Calculated properties

At the HSE06 level, cubic SrTiO3 (Pm-3m) (+2% biaxial strain in the (001) plane, other dimensions held) shows a computed direct gap Eg,dir of 3.577 eV. Experimentally, unstrained SrTiO3 (perovskite, Pm-3m) has a smallest direct gap of 3.75 eV (ellipsometry).
At the WC level, a sheet of PbBi2Se4 shows a computed direct gap Eg,dir of 1.203 eV.
At the PBE level, monoclinic Ga4PAs2Sb (Pm) (-1.2% biaxial strain in the (001) plane) (remark: doubtful: the gap is so narrow that the bands may be crossed or inverted) shows a computed direct gap Eg,dir of 0.021 eV.
At the HSE06 level, monoclinic TiGeSiO6 (P2) shows a computed direct gap Eg,dir of 6.145 eV.
At the HSE06 level, rhombohedral Pb4As2S5Te2 (R-3m) (on the lattice of Pb4Sb2S5Te2) shows a computed direct gap Eg,dir of 0.682 eV.
At the GW (G0W0 from PBE) level, cubic germanium monotelluride (remark: doubtful: the step to a band edge, which was taken from another method's bands, may not hold here) shows a computed direct gap Eg,dir of 0.355 eV.
At the HSE06 level, trigonal ScInGaN3 (P3m1) shows a computed direct gap Eg,dir of 2.767 eV.
According to PBE, trigonal Al6PAs3Sb2 (P3m1) has a computed direct gap Eg,dir of 0.365 eV.
At the r²SCAN level, rhombohedral Li4AgCuAs2 (R3m) (on the lattice of Li4AgCuSb2) (remark: doubtful: the gap is so narrow that the bands may be crossed or inverted) shows a computed direct gap Eg,dir of 0.052 eV.
According to LDA, PHF2 (P212121) (+1% biaxial strain in the (001) plane) has a computed direct gap Eg,dir of 3.035 eV.
According to PBE0@PBE, SnC3 (P-4m2) has a computed direct gap Eg,dir of 2.167 eV.
According to HSE06@PBE, trigonal InYO3 (P3m1) has a computed direct gap Eg,dir of 3.508 eV.